We ran DFT-PBE on monoclinic Zr₃CN₂ in #12 (44% unlike-species pairs, C2/m ordering) and found that its enthalpy of formation is -1.52 eV per atom.
When Ga3PAsSb in Cm is calculated with PBE+D3(BJ), the enthalpy of formation is -0.25 eV per atom.
We ran DFT-PBE on orthorhombic HoRhNi₂Ge₂ in #65 and found that its enthalpy of formation is -0.62 eV per atom.
When tetragonal RuNiCu in #107 is calculated with DFT-PBEsol, the enthalpy of formation is 0.17 eV per atom.
In experiments on SiC (3C, F-43m), the formation enthalpy is -62.7 kJ/mol (298 K). When 2H-SiC in #186 (starting from the wurtzite structure) is calculated with DFT (LDA), the enthalpy of formation is -0.28 eV per atom.
When tetragonal GeSb in #123 is calculated with MACE-MPA-0 (machine-learned potential), the enthalpy of formation is 0.23 eV per atom.
When V4Co3Ni5Sn4 in P-43m is calculated with DFT-PBE, the enthalpy of formation is -0.08 eV per atom.
We ran DFT-PBE on orthorhombic MgFeNi₂B₂ in #21 and found that its enthalpy of formation is -0.28 eV per atom.
We ran DFT-PBE on trigonal Fe₃CoPd₂ in #156 (remark: doubtful: it includes the strain energy of another functional's geometry) and found that its enthalpy of formation is 0.13 eV per atom.
When rhombohedral ordered K₀.₅Li₀.₅TaSe₃ in #146 is calculated with DFT-PBE, the enthalpy of formation is -0.78 eV per atom.
When orthorhombic ordered SrZr₀.₅Ti₀.₅O₃ in #38 is calculated with DFT-PBEsol, the enthalpy of formation is -3.30 eV per atom.
When ScNbSe4 in P-6m2 is calculated with TPSS (remark: doubtful: it includes the strain energy of another functional's geometry), the enthalpy of formation is -0.94 eV per atom.
When orthorhombic ordered Ba₀.₅Sr₀.₅ZrO₃ in #38 is calculated with DFT-PBEsol, the enthalpy of formation is -3.37 eV per atom.
When tetragonal ordered Ge₀.₅Si₀.₅S₂ in #82 is calculated with PBE+D3, the enthalpy of formation is -0.56 eV per atom.
When monoclinic TaVSi₄ in #3 is calculated with DFT (r2SCAN), the enthalpy of formation is -0.44 eV per atom.
We ran DFT-PBEsol on cubic Sr₂RuSnO₆ in #225 (remark: doubtful: it includes the strain energy of another functional's geometry) and found that its enthalpy of formation is -2.01 eV per atom.
We ran revTPSS on hexagonal Sc₂LuAlO₆ in #187 (remark: doubtful: it includes the strain energy of another functional's geometry) and found that its enthalpy of formation is -3.30 eV per atom.
When orthorhombic CaHoMn₂O₆ in #31 is calculated with PBE+U, the enthalpy of formation is -2.80 eV per atom.
When monoclinic InGa₅As₆ in #8 is calculated with DFT-PBEsol, the enthalpy of formation is -0.29 eV per atom.
We ran DFT-PBEsol on tetragonal CoRu in #129 and found that its enthalpy of formation is 0.15 eV per atom.
Measurements on HfTiO4 (orthorhombic alpha-PbO2 type, disordered, Pbcn) find a formation enthalpy of -2034 kJ/mol (powder, 298 K, oxide-melt solution calorimetry with tabulated oxide enthalpies). We ran MACE-MPA-0+D3(BJ) (machine-learned potential) on monoclinic ordered Hf₀.₅Ti₀.₅O₂ in #4 and found that its enthalpy of formation is -3.47 eV per atom.
We ran DFT (LDA) on TaMo2N3 in P-6m2 and found that its enthalpy of formation is -0.99 eV per atom.
When rhombohedral CdZrH₆ in #166 is calculated with DFT-PBE (remark: doubtful: it includes the strain energy of another functional's geometry), the enthalpy of formation is 0.10 eV per atom.
We ran BLYP on Au2CuIn in P3m1 (remark: doubtful: it includes the strain energy of another functional's geometry) and found that its enthalpy of formation is 0.21 eV per atom.
We ran DFT-PBEsol on orthorhombic ordered Ba₀.₅Sr₀.₅HfO₃ in #38 (remark: doubtful: it includes the strain energy of another functional's geometry) and found that its enthalpy of formation is -3.38 eV per atom.
When rhombohedral Ru₄Pb₃Si in #146 is calculated with LAK, the enthalpy of formation is 0.33 eV per atom.
When orthorhombic Hf₃GeO₈ in #47 is calculated with DFT-PBE, the enthalpy of formation is -3.00 eV per atom.
When monoclinic Gd₂Pd₉Ge₃ in #15 is calculated with PBE+U, the enthalpy of formation is -0.72 eV per atom.
When cubic Cs₂FeCdGe₆N₆ in #225 is calculated with DFT-PBEsol (remark: doubtful: it includes the strain energy of another functional's geometry), the enthalpy of formation is 0.70 eV per atom.
We ran DFT-PBE on rhombohedral Hf₅CAs₄ in #166 (remark: doubtful: it includes the strain energy of another functional's geometry) and found that its enthalpy of formation is -0.87 eV per atom.
We ran DFT (LDA) on monoclinic CoGe in C2/m and found that its enthalpy of formation is -0.33 eV per atom.
As measured, Bi2O3 (P21/c) has a formation enthalpy of -137.1 kcal/mol (291 K). When Bi2O3 in P-4b2 is calculated with MS2 (remark: doubtful: it includes the strain energy of another functional's geometry), the enthalpy of formation is -0.92 eV per atom.